First-principles data

compound, symmetry, system, functional, remark, average volume per atom [Å^3/atom], expt.
Zr4NiGa, I422, -, MACE-MPA-0 (machine-learned potential), -, 19.6, -
CaCu2GeSi, I4mm, -, LDA, -, 15.8, -
Ba2Nb2Se2OF2, I4/mmm, -, PBEsol, -, 18.9, -
cubic lead titanium oxide, Pm-3m, -, vdW-DF3-opt1, -, 12.1, "PbTiO3 (P4mm): volume = 12.62 Å³/atom (298 K, diffraction)"
AgCuZnSiSe4, I-4, +0.5% (100) biaxial strain, r2SCAN, -, 22.7, -
CuNb2O6, P-1, -, HSE06, not the ground state, 12.5, CuNb2O6 (Pbcn): volume = 11.26 Å³/atom (diffraction)
Tl2SnSTe2, P3m1, -, rev-vdW-DF2, -, 30.7, -
Ti3Pd5, P4/mmm, -, PET-MAD-S 1.6 (machine-learned potential), -, 15.4, -
ordered Si0.5Ge0.125Sn0.375, Pmm2, +1.6% (010) biaxial strain, GFN1-xTB (tight binding), -, 26.1, -
LaAl, Pm-3m, -, GAM, -, 25.7, -
H2InI5, P1, -, rVV10, -, 34.8, -
HgP2, P63/mmc, pressure: 8 GPa, rVV10, -, 19.5, -
B2 CoFe, Pm-3m, +1.2% biaxial strain in the (110) plane, HISS, -, 12.0, unstrained CoFe (Pm-3m): volume = 11.66 Å³/atom (diffraction)
TiVW, I4mm, -, optB86b-vdW, -, 15.1, -
PbRuTeO6, P312, -, r2SCAN, -, 14.3, -
SrBa2PbTeSe3, Pm, -, PET-OMAD-S (machine-learned potential), -, 33.7, -
Ti4ZnAlN2, P-6m2, -, r2SCAN, -, 13.0, -
LaBiO2Se, I4mm, -, LDA, -, 18.4, -
In3Al2GaP5Bi, Cm, -, PBEsol, -, 24.4, -
NaICl2, C2/c, -, PBEsol, -, 30.0, -
TiSeTe, F-43m, -, r2SCAN, -, 25.9, -
AuAsO2, P21/m, -1.6% (001) biaxial strain, SevenNet-l3i5 (machine-learned potential), doubtful: it relaxed to a cell whose proportions differ from the given one's by over 8%, 16.4, -
Au2Al, Fm-3m, -, MS2, -, 18.2, -
Sc4PS4, I4/m, -, r2SCAN, -, 19.9, -